At the r2SCAN level, the Ta-V-Mn compound Ta2VMn3 (P6_3/mmc) shows a volume of 14.2 Å³ per atom.

At the r2SCAN level, EuBi(PO4)2 (I-4m2) shows a volume of 12.9 Å³ per atom.

At the r2SCAN level, the niobium molybdenum silicide NbMo2Si6 (C222) shows a volume of 13.7 Å³ per atom.

At the r2SCAN+U+rVV10 level, Rb2VBr4 (I4/mmm) shows a volume of 33.1 Å³ per atom.

According to r2SCAN+rVV10, C19H38O7 (P1) has a volume of 7.1 Å³ per atom.

At the r2SCAN+U level, the cesium uranium fluoride Cs2UF6 (Immm) shows a volume of 21.2 Å³ per atom.

According to r2SCAN+rVV10, ZrHTeCl (R3m) has a volume of 20.1 Å³ per atom.

At the r2SCAN level, the rubidium niobium chloride RbNb4Cl11 (Pmma) shows a volume of 23.8 Å³ per atom. In the lab, it shows a volume of 23.01 Å³/atom (diffraction).